Task: estimate the PBEsol result for Nb3VAu2 in Amm2.
Answer: incompressibility 194 GPa

Task: estimate the PET-MAD-S 1.6 (machine-learned potential) result for SrCuZn2Ga in Imm2.
Answer: incompressibility 60 GPa

Q: What does PBEsol give for TiCoSi4 in R-3m?
A: The incompressibility is 150 GPa.

Experimentally, VPd3 (I4/mmm) has a bulk modulus of 180.3 GPa (ultrasonic sound velocities at 10 MHz).
Task: estimate the r²SCAN result for VPd3 in Pm-3m (remark: not the ground state).
Answer: incompressibility 166 GPa

Q: What does MACE-MPA-0 (machine-learned potential) give for TiRuIr2O8 in Imm2?
A: The incompressibility is 242 GPa.

Q: What does PBEsol give for HgZn3SeTe3 in R3m?
A: The incompressibility is 50 GPa.

Task: estimate the rVV10 result for Hf2SeTe3 in Pm.
Answer: incompressibility 29 GPa

Task: estimate the PET-OMat-S (machine-learned potential) result for Fe2ZnAl in I-4m2.
Answer: incompressibility 133 GPa

Q: What does PBEsol give for Sc4STe5 in C2/m?
A: The incompressibility is 41 GPa.

Q: What does PBEsol give for Al3GaSi2O10 in Cm?
A: The incompressibility is 220 GPa.

Q: What does r²SCAN give for L12 PtAu3 in Pm-3m?
A: The incompressibility is 180 GPa.

Q: What does SevenNet-l3i5 (machine-learned potential) give for CuZnO2 in P3m1?
A: The incompressibility is 110 GPa.

Q: What does SevenNet-l3i5 (machine-learned potential) give for Ni2AlSi2Ge in P2_1?
A: The incompressibility is 139 GPa.

Task: estimate the PBEsol result for Sr2Au in Pnnm.
Answer: incompressibility 23 GPa

Task: estimate the GFN1-xTB (tight binding) result for Si7C4Ge3 in R3.
Answer: incompressibility 129 GPa

Q: What does PET-MAD-S 1.6 (machine-learned potential) give for HgZn2SSe2 in Cm?
A: The incompressibility is 59 GPa.

Task: estimate the PBEsol result for ScNb2B6 in P6/mmm.
Answer: incompressibility 271 GPa

Q: What does r²SCAN give for CaAsP2 in P-1?
A: The incompressibility is 53 GPa.

Q: What does PBEsol give for Ta11Ru in Immm?
A: The incompressibility is 217 GPa.

Q: What does r²SCAN give for AgIn2PTe2 in I-4m2?
A: The incompressibility is 50 GPa.

Q: What does PBEsol give for Zr5Zn4Ga in P4/mmm?
A: The incompressibility is 114 GPa.

Task: estimate the PET-OMAD-S (machine-learned potential) result for HfTa2N in P4/nmm.
Answer: incompressibility 202 GPa

Task: estimate the PBEsol result for GaBiO4 in Cmmm.
Answer: incompressibility 168 GPa

Task: estimate the PBEsol result for Ni3Pt3Al2 in Fmmm.
Answer: incompressibility 225 GPa